At the MS-PBEl level, an isolated sheet of Co₃IrTe₈ in C2/m, #12 (2 layers) shows a vacuum work function of 4.8 eV.
According to rVV10, an isolated sheet of 2H-vanadium diselenide (3 layers) has a vacuum work function of 5.5 eV. When VSe2 (P-3m1) is measured, the work function is 5 eV (film, 1 layer, 300 K, synchrotron photoemission).
At the HSE06 level, a (100) slab of AlCu₅Zn₂ in I4/mmm, #139 (5.6 Å film) shows a vacuum work function of 4.4 eV.
At the PBEsol level, a (110) slab of Co₃Ga₄Mn in P4/mmm, #123 (9.9 Å film) shows a vacuum work function of 4.9 eV.
At the r2SCAN level, a neutral Cl vacancy in a sheet of CoAlCl6 (32-atom cell) (remark: doubtful: the run may have ended in a false, metastable or unconverged electronic or spin state) shows a vacuum work function of 7.0 eV.
At the AM05 level, a (112̄0) slab of CHfNZr in P3m1, #156 (8.0 Å film) shows a vacuum work function of 2.8 eV.
According to MS1, the (110) surface of TaCuZn2 in P4/mmm (3.9 Å film) has a vacuum work function of 4.2 eV.
According to HSE06, a (101̄0) slab of GeHfPt in P6̄2m, #189 (11.6 Å film) has a vacuum work function of 3.8 eV.
At the LDA level, the (100) surface of Zr2FeSi2 in P4/mbm (12.3 Å film) shows a vacuum work function of 3.9 eV.
At the r²SCAN+rVV10 level, a (112̄0) slab of Bi₂La₃Te in P3̄m1, #164 (4.6 Å film) shows a vacuum work function of 3.0 eV.
According to r2SCAN, a (110) slab of AlMg₄Sc₅ in P4/mmm, #123 (5.0 Å film) has a vacuum work function of 3.7 eV.
According to LDA, a (112̄0) slab of As₂CuPdSr₂ in P6̄m2, #187 (6.3 Å film) has a vacuum work function of 3.6 eV.
At the r2SCAN level, a (100) slab of AuCaZn₃ in I4mm, #107 (6.1 Å film) shows a vacuum work function of 3.5 eV.
At the v2-sregTM level, the (101) surface of Nb2Cu in I4/mcm (13.3 Å film) shows a vacuum work function of 4.2 eV.
At the HSEsol level, the (010) surface of Ti2Al in Pnma (9.0 Å film) shows a vacuum work function of 4.5 eV.
According to PBEsol, the (10-10) surface of Rh2Al3 in P-3m1 (10.8 Å film) has a vacuum work function of 4.5 eV.